Within LAK, orthorhombic Ti2VSi3 [Amm2, no. 38] (-1% biaxial strain in the (010) plane) is found to have a D(E) averaged from about 0.2 eV below to about 0.2 eV above E_F of 0.539 states/eV per atom.
hexagonal MgAuP [P63/mmc, no. 194] was studied in SCAN, where its V/N equals 17.8 A^3/atom.
Within DD-r2SCANH, tetragonal NaPb2F5 [I4/mmm, no. 139] is found to have a calculated band-gap energy of 6.74 eV.
cubic Ta15Ru [Pm-3m, no. 221] (at 2.5 GPa) was studied in r²SCAN, where its lattice constant a equals 6.549 angstrom, its crystallographic density D_x equals 16.64 g/cm³, its average nearest-neighbor distance ⟨d_NN⟩ equals 2.813 angstrom, its d_min(Ru–first shell) equals 2.790 angstrom, its longest Ru–neighbour distance in the first coordination sphere equals 2.790 angstrom and its relative volume change equals -1.154 %.
Within GGA-PBEsol, Mg4RuZn3 [P4/mmm] is found to have a V/N of 16.6 A^3/atom.
monoclinic NaBe2Zn2P3 [C2/m, no. 12] (R-3m order with 67% unlike pairs) was studied in HSE, where its median of the optical transition energies equals 5.344 eV.
Within r²SCAN, orthorhombic BaSrRu2O6 [Imm2, no. 44] is found to have a V/N of 12.6 A^3/atom.
Within r²SCAN, tetragonal Mn2AgSnTe4 [I-42m, no. 121] is found to have a formation enthalpy of -0.34 eV/atom.
UCo2Ni2In [Imm2] was studied in MACE-MPA-0 (machine-learned potential), where its Voigt–Reuss–Hill shear modulus equals 25.39 GPa, its polycrystalline Young's modulus (Hill) equals 72.08 GPa, its Poisson's ratio (Hill) equals 0.419, its polycrystalline longitudinal sound velocity equals 4.039 km s⁻¹, its aggregate shear-wave velocity V_S equals 1.504 km s⁻¹ and its Debye temperature derived from elastic moduli equals 208.4 K.
Within SevenNet-l3i5 (machine-learned potential), monoclinic Li3MgPd4Zn4 [Cm, no. 8] is found to have a V/N of 14.6 A^3/atom.
In the lab, WC (P-6m2) shows a formation enthalpy of -38.1 kJ/mol (hexagonal, 298 K, error above 10%). Within DFT-LDA, hexagonal WC [P-6m2] is found to have a formation enthalpy of -0.29 eV/atom.
Within vdW-DF3-opt2, rhombohedral Mg5BeSSe5 [R3, no. 146] is found to have a hole eff. mass (directional harmonic avg.) of 0.599 m₀.
orthorhombic NbMoTi2O8 [C222, no. 21] (-3% biaxial strain in the (001) plane) was studied in PET-OMat-S (machine-learned potential), where its ΔE vs. the undeformed cell equals 11.97 meV per atom and its half-trace of the in-plane stress tensor (compression negative) equals -4.901 GPa.
Within GGA-PBEsol, tetragonal ScPt2Cd [P4/mmm, no. 123] (at 5 GPa) is found to have a V/N of 16.5 A^3/atom.
rhombohedral Co3Ge2S2 [R-3m, no. 166] (+6.75% shear strain between [0001] and [1-100]) was studied in GGA-PBEsol, where its D(E) averaged from about 0.2 eV below to about 0.2 eV above E_F equals 0.652 states/eV per atom, its spin polarization near E_F equals 10.47 %, its maximum local spin moment equals 0.124 μ_B, its ΔE vs. the undeformed cell equals 14.31 meV per atom and its τ equals 5.028 GPa.
tetragonal CrHfF6 [I4/mmm, no. 139] (spins alternating (001) planes) was studied in GGA-PBEsol, where its net spin moment equals 0.00 μB per atom.
Within HSE, orthorhombic C3Si [Pmma, no. 51] (+3% biaxial strain in the (001) plane) is found to have a V/N of 8.3 A^3/atom.
Hf2TlC MAX phase (-1.5% uniaxial strain along [0001]) was studied in r²SCAN, where its D(E) averaged from about 0.2 eV below to about 0.2 eV above E_F equals 0.235 states/eV per atom, its ΔE vs. the undeformed cell equals 3.236 meV per atom and its stress along the uniaxial loading direction (positive for tension) equals -3.730 GPa.
Within GGA-PBEsol, rhombohedral SbGa3P2As2 [R3m, no. 160] is found to have a formation enthalpy of -0.10 eV/atom.
Zr3ReAl3Si2 [P-62m] was studied in M06-SX, where its calculated band-gap energy equals 0.00 eV.
tetragonal URh2Sn2 [I4/mmm, no. 139] was studied in GGA-PBEsol (remark: not the ground state), where its calculated band-gap energy equals 0.00 eV.
trigonal Nb2ZrS4Te2 [P-3m1, no. 164] was studied in r2SCAN+rVV10, where its D(E) averaged from about 0.2 eV below to about 0.2 eV above E_F equals 0.612 states/eV per atom.
Within rVV10, monoclinic Hf3Ti2S5Se5 [Cm, no. 8] (-1% biaxial strain in the (010) plane) is found to have a V/N of 22.9 A^3/atom.
Experiment gives NbS (P-6m2) a volume of 15.55 Å³/atom (diffraction). Within GGA-PBEsol, NbS [I41md] is found to have a V/N of 15.1 A^3/atom.
trigonal GeSiC [P-3m1, no. 164] (-2.4% biaxial strain in the (0001) plane) was studied in DFT-LDA, where its D(E) averaged from about 0.2 eV below to about 0.2 eV above E_F equals 0.170 states/eV per atom.
tetragonal Cd2FeO3Cl [P4/nmm, no. 129] was studied in HSE, where its net spin moment equals 0.71 μB per atom.
Experiment gives C10H4N4S4 (P21/c) at ambient pressure an optical gap of 2.61 eV (powder, diffuse reflectance). Within rVV10, monoclinic C10H4N4S4 [P21/c, no. 14] (at 4 GPa) is found to have a calculated band-gap energy of 1.24 eV.
cubic Cs2WI6 [Fm-3m, no. 225] was studied in r²SCAN, where its formation enthalpy equals -0.99 eV/atom.
Within Stillinger-Weber (force field), rhombohedral CdHg3S2Te2 [R3m, no. 160] (+1% uniaxial strain along [1-100]) is found to have a V/N of 29.2 A^3/atom.
tetragonal HfFe4Al8 [I4/mmm, no. 139] (at 5 GPa) was studied in r2SCAN+rVV10, where its net spin moment equals 0.45 μB per atom.
cubic PtFe15 [Pm-3m, no. 221] was studied in PBEsol+DMFT, where its largest lasting magnetic moment of any d shell in the paramagnetic regime equals 1.953 μ_B and its highest instantaneous on-site magnetic moment of the d electrons equals 2.429 μ_B.
Within r²SCAN, cubic Lu3InC [Pm-3m, no. 221] is found to have a crystallographic density D_x of 9.995 g/cm³, an average nearest-neighbor distance ⟨d_NN⟩ of 2.581 angstrom, a lattice constant a of 4.766 angstrom and a mean In-site bond distance (CN = 12) of 3.370 angstrom.